Calculated properties

DFT-r2SCAN gives ordered In0.5Ga1.5O3 [P-1] a volume of 11 Å³/atom.
DFT-r2SCAN predicts that Ti13W4N19 [P-3m1] has a volume of 10 Å³/atom.
DFT-r2SCAN gives MgNiH3 [Pm-3m] a volume of 7 Å³/atom.
DFT-r2SCAN predicts that Fr2Pd3Se4 [Fmmm] has a volume of 31 Å³/atom.
r2SCAN+rVV10 predicts that ordered Mg0.8Cd0.2Te [P3m1] has a volume of 34 Å³/atom.
r2SCAN+rVV10 predicts that In2Ge2S5 [P-3m1] has a volume of 21 Å³/atom.
DFT-PBEsol gives TaIr4Ga3 [I4/mmm] a volume of 14 Å³/atom.
r2SCAN+D4 predicts that Pt7Te2 [R32] has a volume of 17 Å³/atom.
DFT-r2SCAN gives In8W7Se15S7 [R3] a volume of 26 Å³/atom.
DFT-r2SCAN predicts that VMoN3 [Cmcm] has a volume of 10 Å³/atom.
DFT-r2SCAN predicts that Sc4TaC4Br [P6_3/mmc] has a volume of 14 Å³/atom.
DFT-r2SCAN gives Fe5Sn7 [I4mm] a volume of 20 Å³/atom.
DFT-r2SCAN gives V4CoNi3Cu4 [P2/m] a volume of 12 Å³/atom.
DFT-r2SCAN gives yttrium niobate [I4_1/amd] a volume of 15 Å³/atom. Measurements on YNbO4 (C2/c) find a volume of 12.22 Å³/atom (diffraction).
r2SCAN+rVV10 gives Ba3SnO [P6_3/mmc] a volume of 32 Å³/atom. Experiment gives Ba3SnO (Pm-3m) a volume of 32.34 Å³/atom (diffraction).
DFT-r2SCAN predicts that Rb4Sc14Se14S7 [C2/m] has a volume of 25 Å³/atom.
DFT-r2SCAN gives MgNiRhIn [F-43m] a volume of 15 Å³/atom.
r2SCAN+rVV10 gives Zn4Be3H4Te5 [P1] a volume of 20 Å³/atom.
DFT-r2SCAN gives Y3IrTe2 [C2/m] a volume of 28 Å³/atom.
r2SCAN+rVV10 gives LuYS3 [Pnma] a volume of 22 Å³/atom.
r2SCAN+rVV10 gives Ag16Cd7GaMoSi7Te8Se24 [Cm] a volume of 26 Å³/atom.
r2SCAN+rVV10 predicts that Ba3Ta2S6 [Pm] (spin-paired calculation) has a volume of 28 Å³/atom.
DFT-r2SCAN predicts that Pr2Ge2O7 [Fd-3m] has a volume of 12 Å³/atom.
r2SCAN+rVV10 predicts that Cs2Ni9In7Sb4 [R-3m] (spin-paired calculation) has a volume of 25 Å³/atom.
r2SCAN+rVV10 gives LiInGeSe4 [I-4] a volume of 27 Å³/atom.
DFT-r2SCAN gives ordered Hf0.5Zr0.5AlCN [R-3m] a volume of 12 Å³/atom.
DFT-r2SCAN gives CaMgZr2N4 [R3m] a volume of 13 Å³/atom.
DFT-r2SCAN predicts that MgGaI3 [Pnma] has a volume of 36 Å³/atom.
DFT-HSE06 gives Cd3B4O9 [Cmm2] a volume of 9 Å³/atom.
DFT-r2SCAN gives RhPd2As6 [Pbca] a volume of 18 Å³/atom.
r2SCAN+rVV10 gives HfSb [P6_3/mmc] a volume of 25 Å³/atom.
r2SCAN+rVV10 predicts that indium monoselenide [C2/c] (spin-paired calculation) has a volume of 29 Å³/atom.